| Compound | Symmetry | System | Method | Remark | Result | observed |
|---|---|---|---|---|---|---|
| rock-salt ScN | Fm-3m | - | DFT (LDA) | - | bulk elastic modulus 219 GPa | bulk modulus = 221 GPa (powder, synchrotron XRD in a diamond anvil cell to 53.9 GPa) |
| KBi4O6I | P6/mmm | - | DFT (r2SCAN) | - | lowest optical phonon frequency at Γ (imaginary shown as negative) -63.39 1/cm | - |
| tetragonal SnZn4SiO8 | No. 82 | - | SevenNet-0 (machine-learned potential) | - | second-order elastic constant C44 41.27 GPa; ν_VRH 0.372; polycrystalline longitudinal elastic wave velocity vl 5.571 km s⁻¹; aggregate shear-wave velocity VS 2.514 km s⁻¹; elastic Debye temperature θD 359.6 K | - |
| orthorhombic AlGa2P2Sb | No. 44 | - | DFT (LDA) | - | bulk elastic modulus 76 GPa | - |
| rhombohedral SnAs2Se2Te2 | No. 160 | - | DFT (LDA) | - | lowest optical phonon frequency at Γ (imaginary shown as negative) 39.90 1/cm | - |
| orthorhombic Nb2TaP3 | No. 43 | shear strain of +3% between the [010] and [001] directions | PBE0 | doubtful: the step to a band edge, which was taken from another method's bands, may not hold here | calculated electronic band gap 0.78 eV | - |
| tetragonal Sn2GePb | No. 115 | - | DFT-PBEsol | - | bulk elastic modulus 42 GPa | - |
| 6H-SiC | - | +1% biaxial strain parallel to (0001) | HSE06@PBE | - | calculated Eg^dir 4.159 eV | unstrained SiC (cubic, F-43m): smallest direct gap = 6.0 eV (300 K) |